Simulation summary

r2SCAN+U gives Y4Cr2NbSbO14 (P2221, no. 17) a calculated band gap of 2.2 eV.
As measured, NiP2 (C2/c) has a volume of 14.50 Å³/atom (diffraction). r²SCAN gives NiP2 (Pnnm) a volume of 14 Å³/atom.
r²SCAN gives AgInSiTe4 (I-4, no. 82) (temperature: 300) a lattice thermal conductivity in its best direction at 300 K by the Boltzmann equation in r2SCAN of 2.15 W/(m K), a mean lattice thermal conductivity with one isotope of each element at 300 K by the Boltzmann equation in r2SCAN of 2.12 W/(m K), a share of the heat-carrying phonons' scattering that is by four-phonon collisions at 300 K by the Boltzmann equation in r2SCAN of 10.8 %, a free path beyond which half of the heat is carried at 300 K by the Boltzmann equation in r2SCAN of 84.4 nm, a lattice thermal conductivity along a at 300 K by the Boltzmann equation in r2SCAN of 2.15 W/(m K) and a lattice thermal conductivity along b at 300 K by the Boltzmann equation in r2SCAN of 2.15 W/(m K).
HSE06 with spin-orbit coupling where it matters, over all directions gives ZnSnO2 (Pca21, no. 29) (carriers: electrons) an electron effective mass of 0.74 m_e.
r2SCAN, for the best-conducting or the mean polarisation gives MgNiSi (Pnma, no. 62) (remark: above a zero of ε1 at 2.61 eV that is too damped to count) an energy of the lowest plasmon for the best-conducting or the mean polarisation of 17.32 eV.
r²SCAN predicts that ErGa3 (Pm-3m, no. 221) has a resistivity at 300 K of a square wire 8 nm wide in r2SCAN of 26.5 μΩ cm.
r2SCAN+rVV10 with the gap of G0W0@r2SCAN, with independent particles predicts that LiGe3N4 (Pbca, no. 61) (gap: G0W0, wavelength: 193, period: 100, width: 30, height: 150) has a film's refractive index n at 193 nm of 2.73 and a film's extinction coefficient k at 193 nm of 0.76.
r2SCAN+rVV10 gives Sb4O4BrF3 (P21/m, no. 11) a shear modulus of 16 GPa and a Young's modulus of 40 GPa.
HSE predicts that HgSn6 (Cmcm) has a calculated band gap of 0.3 eV.
r2SCAN, for one domain at 0 K predicts that tetragonal PbTiO3 (P4mm, no. 99) has a size of the longitudinal piezoelectric coefficient d along c of 105.3 pC/N.
r2SCAN+U gives Mg2VO4 (I41/amd, no. 141) a shear modulus of 54 GPa and a Young's modulus of 146 GPa.
r2SCAN+U gives AlCrO2(OH)2 (Pm, no. 6) a largest longitudinal piezoelectric strain coefficient of 3.9 pC/N, a largest longitudinal piezoelectric stress coefficient of 1.39 C/m², a largest transverse coefficient e31,f of a clamped film of 0.72 C/m², a hydrostatic piezoelectric coefficient of 4.2 pC/N and a largest piezoelectric shear coefficient of 4.1 pC/N.
r²SCAN gives CoFe2S3 (Pmmn) a formation energy of -0.5 eV/atom.
r²SCAN gives the (01-18) surface of Sc2B2Se (R-3m) a surface energy of 1.2 J/m2.
a photodiode's simulation (drift-diffusion, with HSE06's gap and carriers and r2SCAN's spectrum) predicts that KZnInAs2 (Pnma, no. 62) (wavelength: 940, thickness: 600, diameter: 5, bias: 1.2, gap: HSE06, bands: hse06) has a photodiode bandwidth of 41.50 GHz, a quantum efficiency at 940 nm of 77 %, a bandwidth-efficiency product of 31.96 GHz and a saturation current density of 16814.0 A/cm².
r2SCAN, on the structure from r2SCAN predicts that Ga5Al5BiSb7As2 (P1, no. 1) has an electronic permittivity in r2SCAN of 12.53.